TaNbMoP3 (tantalum niobium molybdenum phosphide) in R3, rhombohedral; PBE; volume: 15.5 Å³/atom
Rb2NaInF6 in Fm-3m; r²SCAN; volume: 16.2 Å³/atom
SnSi2C3 in I-4m2, -2.4% biaxial strain in the (001) plane; PBEsol; volume: 11.7 Å³/atom
hexagonal close-packed Lu, under biaxial strain of +1% in the (0001) plane; optB88-vdW; volume: 28.4 Å³/atom; vs expt.: unstrained Lu (P63/mmc): volume = 29.69 Å³/atom (diffraction)
Bi2O3 in Fd-3m, +0.5% biaxial strain in the (111) plane; rev-vdW-DF2; volume: 17.9 Å³/atom; vs expt.: unstrained Bi2O3 (P-421c): volume = 16.91 Å³/atom (diffraction)
RuFe3C4 in R3, -2.25% biaxial strain in the (11-20) plane; LDA; volume: 8.3 Å³/atom
MgZn4S4Se in R3m, rhombohedral; PW91; volume: 21.8 Å³/atom
PbSnTi2O6 (lead tin titanium oxide) in P4/mmm, tetragonal; MACE-MPA-0 (machine-learned potential); volume: 12.4 Å³/atom
GeO2 in Pccn, +4.5% biaxial strain in the (001) plane; r²SCAN; volume: 16.6 Å³/atom; vs expt.: unstrained GeO2 (P42/mnm): volume = 9.26 Å³/atom (diffraction)
SbVSe4 in P-6m2, hexagonal; PBE+D3(BJ); volume: 22.3 Å³/atom
LiAgIn2Se4 (lithium silver indium selenide) in I-4, tetragonal; PBEsol; volume: 26.5 Å³/atom
Hf4S5Se2Te in Cm, monoclinic; PBE; volume: 25.2 Å³/atom
Cd3BiPAs2 in P-6m2, hexagonal; r²SCAN; volume: 30.4 Å³/atom
Ga2AlNAs2 in Cm, monoclinic; PBEsol; volume: 18.2 Å³/atom
CuGaBTe4 in I-4, tetragonal; PET-OMAD-S (machine-learned potential); volume: 25.1 Å³/atom
HfTiN2 in P4/mmm; SevenNet-0 (machine-learned potential); volume: 10.8 Å³/atom
GeSi2O6 in C2, -0.8% uniaxial strain along [001]; rigid-ion Morse (force field); volume: 13.7 Å³/atom
MgSnO3 (magnesium tin oxide) in R3c, rhombohedral; MACE-MPA-0 (machine-learned potential); volume: 11.5 Å³/atom
Mo6PtAl intermetallic in Pm-3, cubic, under uniaxial strain of -1.5% in the [110] direction; PBEsol; volume: 15.0 Å³/atom
ordered RuGe0.5Si0.5 in P4/mmm, tetragonal, under biaxial strain of -2% in the (110) plane; MACE-MPA-0 (machine-learned potential); volume: 13.0 Å³/atom
CsCl-type CsI; MACE-MPA-0 (machine-learned potential); volume: 51.2 Å³/atom; vs expt.: volume = 47.62 Å³/atom (diffraction)
PdIr intermetallic in P-3m1, trigonal; MACE-MPA-0 (machine-learned potential); volume: 14.9 Å³/atom
D019 Ti3Ga in P63/mmc, -1.5% uniaxial strain along [11-20]; AM05; volume: 15.6 Å³/atom; vs expt.: unstrained Ti3Ga (P63/mmc): volume = 16.54 Å³/atom (diffraction)
InBSb2 in R3m, rhombohedral, at p = 3 GPa; PBEsol; volume: 24.2 Å³/atom